{"compound": "Mn2VO5", "space_group": "C2/c", "method": "r2SCAN+U", "energy gain of the FM state over the most stable alternative spin configuration [meV per magnetic atom]": -12.5}
{"compound": "ordered Ba0.5Ca0.5AuGe", "space_group": "P-3m1", "method": "DFT-PBE", "volume [Å³/atom]": 24.8}
{"compound": "Sb2Se2S", "space_group": "P2_1/m", "method": "r2SCAN+rVV10", "E_f [eV per atom]": -0.26}
{"compound": "NaTa3O8", "space_group": "Ibam", "method": "DFT-r2SCAN", "volume [Å³/atom]": 11.0, "experimental value": "volume = 11.05 Å³/atom (diffraction)"}